Calculations on LaZnGa (space group P63mc) with GGA-PBE yield an incompressibility of 61 GPa.

Calculations on Be6B2Se9 (space group #157) with r²SCAN yield an incompressibility of 75 GPa.

Calculations on ThCr2Si2-type LaCo2Si2 with r²SCAN yield an incompressibility of 121 GPa.

Calculations on PaBeGa (space group P63/mmc) with r²SCAN yield an incompressibility of 116 GPa.

Calculations on SrNi2Ge (space group #194) with r²SCAN yield an incompressibility of 81 GPa.

With r²SCAN, we obtain for YPd5Al2 (space group #139) an incompressibility of 148 GPa.

When FePO4 (P3121) is measured, the bulk modulus is 24.2 GPa (high-pressure neutron powder diffraction). Calculations on FePO4 (space group C2/c) with r2SCAN+U yield an incompressibility of 42 GPa.

Calculations on ReMnB (space group #62) (no spin) with GGA-PBE yield an incompressibility of 339 GPa.

With r²SCAN, we obtain for PdTiS2 (space group #166) an incompressibility of 92 GPa.

Calculations on Sr3Mn2O7 (space group I4/mmm) (no spin) with GGA-PBE yield an incompressibility of 148 GPa.

In experiments on MoAlB (Cmcm), the bulk modulus is 232.9 GPa (layered orthorhombic MoAlB, ceramic, 300 K, resonant ultrasound spectroscopy). With r²SCAN, we obtain for MoAlB MAB phase an incompressibility of 225 GPa.

With r2SCAN+rVV10, we obtain for GeSe2 (space group #43) an incompressibility of 21 GPa.

Calculations on CaHfO2(OH)2 (space group #18) with r2SCAN+rVV10 yield an incompressibility of 118 GPa.

Calculations on InAlO3 (space group C2/m) with GGA-PBE yield an incompressibility of 141 GPa.

With r2SCAN+U, we obtain for CrRu2O6 (space group #136) an incompressibility of 243 GPa.

Calculations on Fe3Ni5Si6B2 (space group #1) with r²SCAN yield an incompressibility of 232 GPa.

Calculations on Rh2BiSb (space group #31) with r²SCAN yield an incompressibility of 132 GPa.

Calculations on CmW4C4 (space group #87) with r²SCAN yield an incompressibility of 229 GPa.

With r²SCAN, we obtain for Os3Ir2Cu (space group P-6m2) an incompressibility of 342 GPa.

Calculations on CoGeAsO6 (space group #102) (no spin) with GGA-PBE yield an incompressibility of 212 GPa.

Calculations on Sc2Th2Sn2O3 (space group #139) with r²SCAN yield an incompressibility of 105 GPa.

With r²SCAN, we obtain for Li2MnNi4Ga3 (space group #160) an incompressibility of 122 GPa.

In experiments on CrN (Pnma), the bulk modulus is 243 GPa (zero-pressure modulus from compression). Calculations on CrN (space group #194) with GGA-PBE yield an incompressibility of 270 GPa.

With GGA-PBE, we obtain for Heusler TmNi2Sn an incompressibility of 116 GPa.